First-principles data

1. rhombohedral ordered In0.5Ga0.5S [R3m, no. 160]: PBEsol+D3(BJ) formation enthalpy -0.65 eV atom⁻¹
2. ordered W0.5Mo0.5Te2, two-dimensional crystal: Stillinger-Weber (force field) mean 2D Young's modulus 82.14 N/m
3. orthorhombic Mo3C [Pnma, no. 62]: DFT-PBEsol computed E_gap 0.00 eV
4. trigonal Nb3ReS4Se4 [P3m1, no. 156], at p = 4 GPa: PBE+D3(BJ) D(E) averaged from about 0.4 eV below to about 0.4 eV above EF 0.686 states/eV per atom
5. trigonal TiMo3CN3 [P3m1, no. 156], (0001) biaxial strain, ε = -0.8%: DFT-r2SCAN D(E) averaged from about 0.2 eV below to about 0.2 eV above EF 0.296 states/eV per atom, strain energy per atom 2.976 meV/atom, average in-plane stress (tensile positive) -5.915 GPa
6. monoclinic YGa2AlP4 [Pm, no. 6]: DFT (LDA) atomic volume 22.1 A^3/atom
7. HfZrSnGeO8 [Pm]: PET-OMat-S (machine-learned potential) atomic volume 12.0 A^3/atom
8. trigonal LaYO3 [P3m1, no. 156]: PW91 formation enthalpy -3.50 eV atom⁻¹
9. cubic Cu3TaTe4 [P-43m, no. 215]: DFT-PBEsol (remark: without LO-TO splitting) highest-frequency Γ mode without LO–TO splitting 225 cm-1
10. Ca2AgGe [Amm2]: PET-OMat-S (machine-learned potential) atomic volume 25.9 A^3/atom
11. Mn4Se3Te [Pmm2], -3.6% uniaxial strain along [100]: optB88-vdW+U maximum atom-resolved spin moment 4.420 μ_B
12. orthorhombic Na2ZnBr4 [Pnma, no. 62], (001) biaxial strain, ε = -2.25%: PET-OMat-S (machine-learned potential) atomic volume 30.5 A^3/atom [measured: unstrained Na2ZnBr4 (Pnma): volume 29.81 Å³/atom (diffraction)]
13. In2Al3NP4 [R3m]: DFT-r2SCAN atomic volume 20.3 A^3/atom
14. cubic Na3SbSe4 [I-43m]: DFT-PBEsol (remark: doubtful: it includes the strain energy of another functional's geometry) formation enthalpy -0.70 eV atom⁻¹
15. κ-Co3AlC: DFT-PBEsol (remark: without LO-TO splitting) highest-frequency Γ mode without LO–TO splitting 687 cm-1
16. monoclinic Tl2BiSbS4 [C2/m, no. 12], strained +1.5% in shear between [100] and [010]: DFT-PBEsol strain energy per atom 0.678 meV/atom, shear stress 0.570 GPa
17. β-LiAl [Fd-3m], -2% biaxial strain in the (111) plane: DFT-PBEsol D(E) averaged from about 0.2 eV below to about 0.2 eV above EF 0.172 states/eV per atom, Fermi-surface average of vF 5.558 10⁵ m/s, strain energy per atom 5.583 meV/atom, average in-plane stress (tensile positive) -2.894 GPa
18. Ca3Zn6As3BiP2 [P31m], +1.6% uniaxial strain along [11-20]: DFT-PBE computed E_gap 0.19 eV
19. monoclinic YGaAl2N4 [Pm, no. 6]: MACE-MPA-0 (machine-learned potential) atomic volume 12.7 A^3/atom
20. TiMoCN [P3m1]: PET-OMAD-S (machine-learned potential) Voigt–Reuss–Hill shear modulus 155.6 GPa, polycrystalline Young's modulus (Hill) 394.6 GPa, second-order elastic constant C11 485.5 GPa, second-order elastic constant C12 146.9 GPa, second-order elastic constant C13 167.8 GPa, second-order elastic constant C33 639.9 GPa
21. orthorhombic TiVCSn [Pmm2, no. 25], at p = 10 GPa: DFT-PBEsol D(E) averaged from about 0.2 eV below to about 0.2 eV above EF 0.819 states/eV per atom
22. zinc blende GaSb [F-43m, no. 216]: PET-MAD-S 1.6+D3(BJ) (machine-learned potential) bulk modulus B0 51 GPa [measured: bulk modulus 56.5 GPa]
23. monoclinic Ga5AlN5P [Cm, no. 8]: r2SCAN+rVV10 atomic volume 12.5 A^3/atom
24. hexagonal ReSTe [P-6m2, no. 187], at p = 8 GPa: PBE+D3(BJ) D(E) averaged from about 0.2 eV below to about 0.2 eV above EF 0.781 states/eV per atom